{"compound": "Mn2CoNiP2", "space_group": "#31", "system": "(001) in-plane biaxial strain of +4.5%", "method": "GGA-PBEsol", "volume [Å³ per atom]": 11.5}
{"compound": "Sc2In3GaN6", "space_group": "#99", "method": "GGA-PBE", "volume [Å³ per atom]": 12.1}
{"compound": "HfW2N3", "space_group": "#164", "method": "GGA-PBE", "volume [Å³ per atom]": 10.7}
{"compound": "Cu4CdCaSn2S8", "space_group": "P-42m", "method": "GGA-PBEsol", "volume [Å³ per atom]": 21.2}
{"compound": "2H-tungsten(IV) selenide", "space_group": "#194", "method": "r²SCAN+D3(BJ)-ATM", "volume [Å³ per atom]": 20.8, "measured": "volume 20.15 Å³/atom (diffraction)"}
{"compound": "BaPbTi2O6", "space_group": "I4mm", "method": "revTPSS", "volume [Å³ per atom]": 12.6}
{"compound": "hafnium(IV) oxide", "space_group": "#137", "method": "GGA-PBEsol", "volume [Å³ per atom]": 10.8, "measured": "HfO2 (P21/c): volume 11.53 Å³/atom (diffraction)"}
{"compound": "BaAl2SnO6", "space_group": "#123", "method": "MACE-MPA-0 (machine-learned potential)", "volume [Å³ per atom]": 11.3}